Calculated properties

rhombohedral Mg2 Mn1 S8 Sc3 (space group R-3m) | r²SCAN | electronic DOS in a window of about ±0.4 eV centered on the Fermi energy 0.146 states/eV per atom | spin polarization P close to the Fermi level 99.72 % | largest single-site spin moment (m_max) 3.958 Bohr magnetons
orthorhombic Cu1 S1 Sc2 (space group Cmcm) | GGA-PBEsol | cell volume per atom 17.2 Å³/atom
hexagonal Mn1 N3 Sr3 (space group P63/m) | HSE | magnetization M 0.29 μ_B/atom
rhombohedral I6 K2 Sc1 Tl1 (space group R3), Ba incorporated on the K sublattice (site 1 of 2), 1 in every 8 substituted | DFT-LDA | net magnetic moment of the simulation cell (spin only) 0.974 Bohr magnetons | largest single-site spin moment (m_max) 0.205 Bohr magnetons
monoclinic Ba3 Ge2 Zn4 (space group C2/m) | GGA-PBEsol | calculated E_gap 0.00 eV
monoclinic Cd1 Hg1 Te8 Zn6 (space group Cm) | AM05 (remark: doubtful: it includes the strain energy of another functional's geometry) | E_form -0.23 eV per atom
monoclinic Bi1 Cs4 O5 Sb1 (space group Cm) | MACE-MPA-0+D3(BJ) (machine-learned potential) | maximum zone-centre phonon frequency ω_max of the modelled cell 658.8 cm⁻¹
orthorhombic Cd1 Hg2 Te3 (space group Pmm2), I incorporated on the Te sublattice (site 2 of 4), 1 in every 12 substituted | r²SCAN | calculated energy of the lowest unoccupied state relative to the highest occupied state 0.000 eV
rhombohedral Br1 Eu2 P1 (space group R-3m) | HSE | largest single-site spin moment (m_max) 6.703 Bohr magnetons
monoclinic Pb1 S3 Sr2 (space group C2/c) | SevenNet-l3i5 (machine-learned potential) | arithmetic mean of the Voigt and Reuss shear moduli 26.92 GPa | isotropic Young's modulus in the Voigt–Reuss–Hill (VRH) scheme 68.53 GPa | maximum zone-centre phonon frequency ω_max of the modelled cell 231.0 cm⁻¹ | VRH Poisson's ratio 0.273 | longitudinal wave speed cL in a polycrystal 4.243 km s⁻¹ | transverse elastic wave velocity in the polycrystal 2.372 km s⁻¹
trigonal O6 Se1 W1 (space group P312) | TASK | calculated E_gap 2.10 eV
LiBaBiI5Cl (space group P1) | SevenNet-l3i5 (machine-learned potential) | E_form -1.27 eV per atom
TiMo3C2N2 (space group P3m1), P substituting for C (next to 3 Mo and 3 Ti), 1 in 8 | r²SCAN | electronic DOS in a window of about ±0.4 eV centered on the Fermi energy 0.334 states/eV per atom | spin polarization P close to the Fermi level -15.48 % | net magnetic moment of the simulation cell (spin only) 3.334 Bohr magnetons | largest single-site spin moment (m_max) 0.492 Bohr magnetons
monoclinic Al3 Ga2 Zn2 (100) (space group C2/m), film 17.1 angstroms in thickness | r²SCAN | electronic DOS in a window of about ±0.2 eV centered on the Fermi energy 0.336 states/eV per atom
tetragonal Cu2 Rb2 S4 Ti1 (space group P42/mcm), Zr incorporated on the Ti sublattice, 1 in every 4 substituted | HISS | calculated largest gap near EF 3.091 eV | calculated energy of the lowest unoccupied state relative to the highest occupied state 3.091 eV; vs experimental value: undoped Cu2 Rb2 S4 Ti1 (P42/mcm): band gap 2.19 eV (optical absorption)
tetragonal Ir1 Ni1 O4 (110) (space group I41md), film 6.6 angstroms in thickness | r²SCAN | magnetization M 0.31 μ_B/atom
Nb3 Te8 V1, Sb incorporated on the Te sublattice (next to 2 Nb and 1 V) in a sheet, 4.17% Sb-doped | BEEF-vdW (remark: not the ground state; doubtful: the cells may differ in a second way, such as a distortion that only some of them made, so their differences needn't come from the stated change) | electronic DOS in a window of about ±0.4 eV centered on the Fermi energy 0.557 states/eV per atom | spin polarization P close to the Fermi level 13.54 % | net magnetic moment of the simulation cell (spin only) 6.485 Bohr magnetons | largest single-site spin moment (m_max) 1.828 Bohr magnetons
trigonal Bi2 Hf3 Zn1 Zr3 (space group P31m), neutral Hf-on-Bi antisite, 27-atom host supercell, chemical potentials taken from the elemental phases | r2SCAN+SOC (remark: doubtful: it includes the strain energy of another functional's geometry) | ΔEf 2.58 eV
tetragonal Cr1 Ge3 Ti4 (101) (space group I4/mcm), film 8.8 angstroms in thickness | HSE (remark: doubtful: it includes the strain energy of another functional's geometry) | surface energy per unit area 2.06 J/m^2
Hf2Ta3Nb3C8 (space group C2/m) | optB86b-vdW | electronic DOS in a window of about ±0.4 eV centered on the Fermi energy 0.326 states/eV per atom
tetragonal Fe1 In5 La1 (space group P4/mmm) | HSE (remark: not the ground state) | electronic DOS in a window of about ±0.4 eV centered on the Fermi energy 0.430 states/eV per atom | spin polarization P close to the Fermi level -12.11 % | largest single-site spin moment (m_max) 2.748 Bohr magnetons
wolframite-type ScNbO4 (space group P2/c) | evGW0@r2SCAN | calculated largest gap near EF 5.644 eV | calculated energy of the lowest unoccupied state relative to the highest occupied state 5.644 eV; vs experimental value: band gap 4.8 eV (monoclinic wolframite-type, powder, UV-vis diffuse reflectance)
tetragonal Al12 Ga3 Zn1 (space group P4/mmm), Cd incorporated on the Al sublattice (site 3 of 5), 1 in every 24 substituted | GGA-PBEsol | electronic DOS in a window of about ±0.4 eV centered on the Fermi energy 0.367 states/eV per atom
CoNi2Zn (space group P4/mmm), (110) surface, 5.3 Å film | PBEsol+DMFT | maximum long-time d-shell magnetic moment in the paramagnetic phase 1.735 Bohr magnetons | max. d-shell μ_inst 1.909 Bohr magnetons
wolframite-type NiMoO4 | BEEF-vdW (remark: not the ground state) | magnetization M 0.33 μ_B/atom
TiAl5 (space group C2/m), (010) surface, 12.8 Å film | r²SCAN | surface energy per unit area 0.90 J/m^2
monoclinic Pt5 Sn1 (space group C2/m) | r2SCAN+SOC | electronic DOS in a window of about ±0.2 eV centered on the Fermi energy 0.709 states/eV per atom
WCo (space group P63/mmc) | r²SCAN | cell volume per atom 12.9 Å³/atom
SrCaZnP2 (space group Cmc21) | MACE-MPA-0+D3(BJ) (machine-learned potential) (remark: without LO-TO splitting) | highest Γ-point phonon frequency 294 cm⁻¹
monoclinic As1 Ga4 In3 Sb6 (space group Cm), neutral Sb vacancy (site 4 of 6), 42-atom host supercell, chemical potentials taken from the elemental phases | GGA-PBEsol (remark: doubtful) | ΔEf 2.69 eV
monoclinic Mg3 Pb4 S3 Se4 (space group Cm), As incorporated on the Se sublattice (site 4 of 4), 1 in every 12 substituted | r²SCAN | ΔE_sub 1.94 eV
orthorhombic Ge2 Hf3 Ni4 Si2 (space group Immm) | r²SCAN | density 10.31 g/cm^3 | average nearest-neighbour interatomic distance 2.456 Å | a 3.844 Å | cell parameter along the b axis 6.398 Å | lattice parameter c 12.72 Å | mean separation ⟨d⟩ between hafnium and its 6 closest neighbors 2.751 Å